| formula | symmetry | system | functional | remark | result | experiment |
|---|---|---|---|---|---|---|
| AgCuBr2 | R3m | - | PET-MAD-S 1.6 (machine-learned potential) | - | wavenumber of the lowest-lying optical phonon at the Brillouin zone centre (negative if imaginary) 21.51 cm⁻¹ | - |
| InAlCTe (11-20) | R3m, No. 160 | 5.4 Å film | PBEsol | - | specific surface energy 0.62 J/m^2 | - |
| eta-AuSn4 (001) | Ccce, No. 68 | 13.3 Å film | revPBE | - | work function φ 4.13 eV | - |
| ordered KCl0.5Br0.5 | R-3m, No. 166 | - | PBE | doubtful: it includes the strain energy of another functional's geometry | heat of formation -1.87 eV per atom | - |
| ZrTaIr2Si2 | Pmn21, No. 31 | - | PBEsol | - | unit-cell parameter a 3.854 angstrom; unit cell dimension b 6.439 angstrom; unit cell dimension c 7.324 angstrom; ρ_calc 13.02 g cm⁻³; mean nearest-neighbour (NN) spacing 2.512 angstrom; smallest interatomic separation 2.402 angstrom | - |
| CaMg3F8 | Pm-3m, No. 221 | - | HSE06@PBE | - | calculated energy band gap 8.57 eV | - |
| CSi3 (11-20) | P3m1, No. 156 | 8.4 Å film | PBE | - | CBM depth below vacuum 4.45 eV | - |
| hcp Ag | P63/mmc | In substituting for Ag, 6.25% In | PBEsol | - | mean density of states in a window of roughly ±0.4 eV centred on E_F 0.275 states/eV per atom | - |
| Mg3Sn | - | (0001) film, about 10 Å thick, with Cd for the outermost Mg | PBEsol | - | mean density of states in a window of roughly ±0.2 eV centred on E_F 0.382 states/eV per atom | - |
| wurtzite silver bromide | - | - | PBEsol | - | atomic volume 28.9 Å3/atom | AgBr (Fm-3m): volume 24.07 Å³/atom (diffraction) |
| tetragonal scheelite bismuth vanadate (001) | - | 11.6 Å film | SCAN | - | CBM depth below vacuum 5.11 eV | - |
| ordered In0.5Ga0.5S | P-6m2, No. 187 | neutral vacant In site (VIn), 32-atom cell | PBE+D3(BJ) | doubtful: the moment doesn't fit the electron count, so bands are partly filled on this k-mesh | calculated largest gap near E_F 0.632 eV; calculated energy gap between occupied and unoccupied states 0.000 eV | - |